Computed values

We ran HISS on cristobalite-type GeO₂ (P4₁2₁2, #92) and found that its calculated energy gap is 6.63 eV. Experiment gives GeO2 (rutile, P42/mnm) a band gap of 4.6 eV.

We ran N12-SX on Sb7As (Fmm2) and found that its calculated energy gap is 0.00 eV.

When a (101) slab of t-HfO₂ (thickness t = 8.8 Å) is calculated with HISS+SOC, the calculated energy gap is 6.78 eV. In the lab, bulk HfO2 (amorphous) shows a band gap of 5.7 eV (electron energy loss spectroscopy).

When FH₂K₃ (P3̄m1, #164) is calculated with r2SCAN+D4, the calculated energy gap is 3.97 eV.

We ran DFT-PBEsol on a (010) film of SrTa2O6 (about 8 Å thick (on the ordered crystal's own axes), with Sb for the outermost Ta) and found that its calculated energy gap is 2.56 eV.

When HfZrTiVTe8 (Cm) is calculated with r2SCAN+D3(BJ), the calculated energy gap is 0.00 eV.

We ran SOGGA on a (100) slab of Co₄Ir₅ (I4/mmm, #139) (thickness t = 7.8 Å) (remark: not the ground state) and found that its calculated energy gap is 0.00 eV.

We ran DFT-PBEsol on a (101̄0) slab of CdCl₆Rb₂Sn (R3̄, #148) (thickness t = 6.6 Å) and found that its calculated energy gap is 2.50 eV.

When a (100) slab of GaIn₃P₄ (I4̄2m, #121) (thickness t = 14.4 Å) is calculated with DFT (r2SCAN), the calculated energy gap is 1.46 eV. Measurements on In0.75Ga0.25P (P63mc) find a band gap of 1.6 eV (nanostructure, 10 K, photoluminescence assigned to band-to-band emission).

We ran hybrid DFT (HSE06) on Br₅Na₃Tl₂ (C2/m, #12) and found that its calculated energy gap is 4.34 eV.

We ran hybrid DFT (HSE06) on the (100) surface of PdPtGe (P4/nmm) (7.7 Å film) and found that its calculated energy gap is 0.00 eV.

We ran hybrid DFT (HSE06) on the (110) surface of Ti2Pd2GaBi (I-42d) (6.5 Å film) (remark: doubtful: the run may have ended in a false, metastable or unconverged electronic or spin state) and found that its calculated energy gap is 0.00 eV.

We ran LDA (VWN) on a slab cut parallel to the (010) plane of CrMo (approx. thickness: 11 Å, orientation: {110} (parent cubic basis), substitution: Ti for outermost Cr) and found that its calculated energy gap is 0.00 eV.

When a (100) slab of GeTiY (I4/mmm, #139) (thickness t = 4.0 Å) is calculated with HSE12 (remark: doubtful), the calculated energy gap is 0.41 eV.

We ran hybrid DFT (HSE06) on AlGa₂P₃ (C222, #21) and found that its calculated energy gap is 2.31 eV.

When RhPtNiGa (F-43m) is calculated with PBEsol+DMFT, the calculated energy gap is 0.00 eV.